CrTiSi3C5 (space group P3m1), -0.5% biaxial strain in the (0001) plane
functional: LDA
V/N: 11 Å^3/atom

TaIrSi (space group F-43m), -4.5% [111] uniaxial strain
functional: BEEF-vdW
V/N: 17 Å^3/atom
measured: unstrained TaIrSi (Pnma): volume = 14.64 Å³/atom (diffraction)

L12 PtPd3, (001) biaxial strain, ε = -1%
functional: HSE06
V/N: 15 Å^3/atom

ZnPbSn2S2Se2 (space group P2/m)
functional: r2SCAN
V/N: 25 Å^3/atom